Computed values

Compound & Space group & experiment & Functional & Cell volume per atom [Å3/atom] \\
\hline
Hg5IrY6 & Immm & - & r²SCAN & 24.4 \\
ScRh6Ge4 & P-6m2 & - & r²SCAN & 15.1 \\
HfTiN2 & P63/mmc & - & r²SCAN & 10.5 \\
Au2HgS4Sn & I-42m & - & r2SCAN+rVV10 & 23.9 \\
O4RuSr & P2/c & - & r²SCAN & 13.7 \\
Mg4FeRh5 & P4/mmm & - & r²SCAN & 14.4 \\
GeIn2S & I-42d & - & r2SCANh & 27.6 \\
monoclinic Ag2CO3 & - & volume = 12.57 Å³/atom (diffraction) & HSE06 & 13.7 \\
KPb & I4_1/acd & volume = 39.21 Å³/atom (diffraction) & r²SCAN & 40.1 \\
CdGeIn2N4 & I-42m & - & r2SCAN+rVV10 & 14.2 \\
In3S2Se2 & R-3m & - & r2SCAN+rVV10 & 23.7 \\
La6O12W & R-3 & - & HSE06 & 15.9 \\